DFT results

At the r²SCAN level, carborundum (space group P3m1) (under +2.25% shear between [0001] and [1-100]) shows a calculated Eg^dir of 3.252 eV. When unstrained SiC (cubic, F-43m) is measured, the smallest direct gap is 6.0 eV (300 K).

According to DFT-LDA, MgCo2 (space group P63/mmc) (magnetic moments reversed on every other (11-20) plane) has an atomic volume of 11.8 Å3/atom.

At the GGA-PBE level, PbHfO2S (space group P4/mmm) (at 5 gigapascals) shows a hole conductivity effective mass (directional harmonic mean) of 0.295 m₀.

At the r²SCAN level, wolframite nickel tungsten oxide (biaxially strained by -1.5% in the (001) plane) shows a largest local magnetic moment (spin contribution) of 1.653 Bohr magnetons, a strain energy of 4.918 meV/atom and an avg. in-plane stress (+ = tension) of -4.747 GPa. As measured, unstrained NiWO4 (P2/c) has an ordered moment of 2.25 μB (single crystal, for Ni, single-crystal neutron diffraction).

According to SCAN, Sr2RuSnO6 (space group P4/mmm) (at 2 gigapascals) (remark: not the ground state; doubtful) has a spin polarization around the Fermi energy of -95.14 % and a largest local magnetic moment (spin contribution) of 1.401 Bohr magnetons.

At the r²SCAN level, Li4Cr3AlO8 (space group C2) shows a largest local magnetic moment (spin contribution) of 2.850 Bohr magnetons.

According to GGA-PBE, Ga4PAsSb2 (space group Cm) has a min. optical phonon freq. at Γ (imag. as negative) of 46.18 cm^-1.

At the GGA-PBEsol level, disodium metasilicate (space group Cmc21) ((010) in-plane biaxial strain of +2%, no out-of-plane cell relaxation) shows an electron effective mass m* of 0.46 m₀.

According to GGA-PBE, Ta2NbCN2 (space group Ima2) has a formation energy from the elements of -0.91 eV atom⁻¹.

At the GGA-PBEsol level, NbMoN2 (space group Pmm2) (biaxially strained by -1.2% in the (001) plane) shows a first-shell N bond distance (max.) of 2.187 Å and an εzz (z normal to the (001) plane) of 0.735 %.

According to GGA-PBEsol, Ta2Nb2CN3 (space group Cm) has an atomic volume of 13.0 Å3/atom.

According to GGA-PBEsol, zinc-blende boron monophosphide (space group F-43m) has an electron effective mass m* of 0.31 m₀. As measured, it has an electron mass of 0.67 m_e (zincblende, 300 K).